Simulation summary

Formula, Symmetry, expt., Method, Remark, Bulk modulus [GPa]
orthorhombic ZnLuNO, Pmma, -, PBEsol, -, 143
orthorhombic Hf₂SnGeO₈, Cmm2, -, PBEsol, -, 213
cubic IrRhCdGa, F4̄3m, -, PBEsol, -, 204
tetragonal WAuNi₂, I4̄m2, -, PBEsol, -, 257
CaNiGa6, P4/mmm, -, MACE-MPA-0 (machine-learned potential), -, 59
trigonal CdPb₂Se₃, P3̄m1, -, HSE06, -, 56
tetragonal LaYAgMg, P4mm, -, PET-MAD-S 1.6 (machine-learned potential), doubtful: it relaxed to a cell whose proportions differ from the given one's by over 8%, 44
trigonal Cd₇HgSe₈, P3m1, -, Stillinger-Weber (force field), -, 53
monoclinic CdPb₃Se₂STe, Cm, -, PET-OMAD-S (machine-learned potential), -, 26
orthorhombic KAuSe, Pnma, -, PET-MAD-S 1.6 (machine-learned potential), -, 11
trigonal Na₂CdSTe, P3m1, -, SOGGA, -, 29
rhombohedral Ba₂Al₃Ag, R3̄m, -, SevenNet-l3i5 (machine-learned potential), -, 42
MgTiO3, Cmcm, "MgTiO3 (R-3): bulk modulus = 161 GPa (single crystal, high-pressure single-crystal X-ray diffraction)", MACE-MPA-0+D3(BJ) (machine-learned potential), -, 189
Mo2SiGe, P2/m, -, PET-OMAD-S (machine-learned potential), -, 186
trigonal InCdVBr₆, P312, -, PBEsol, -, 18
YAu5, P-62m, -, HISS, -, 119
rhombohedral RaNiBr₆, R3̄m, -, PET-MAD-S 1.6 (machine-learned potential), -, 22
In2Ga2As3Sb, P3m1, -, LDA, -, 59
Zr2InC, R3m, Zr2InC (MAX 211): bulk modulus = 127 GPa (anvil cell compression), PET-MAD-S 1.6 (machine-learned potential), -, 104
trigonal CsLiGeF₆, P312, -, PBEsol, -, 26
rhombohedral In₃Al₄Sb₇, R3m, -, PBEsol, -, 49
Sc4S, R-3m, -, HSE06, -, 66
monoclinic Mg₅AsP₇, Cm, -, PBEsol, -, 66
tetragonal Ru₂FePd₅, I4/mmm, -, HSE06, not the ground state; doubtful, 172
Tl2GaAl2N5, I-4m2, -, PBEsol, -, 156
Y3InO, Pm-3m, -, WC, -, 89
rhombohedral Ba₄MgS₅, R3̄m, -, PBEsol, -, 50
tetragonal Mo₂GeSi₃, P4mm, -, HSE06, -, 217
tetragonal K₂Li₂SeTe, P4mm, -, HSE06, -, 23
tetragonal CuSnP₂, I4̄2d, -, PET-MAD-S 1.6 (machine-learned potential), -, 76
orthorhombic Ca₂SiO₄, Pbam, Ca2SiO4 (P21/c): bulk modulus = 103 GPa (powder), rigid-ion Morse (force field), -, 150
CaPbTe2, R-3m, -, PET-OMat-S (machine-learned potential), -, 37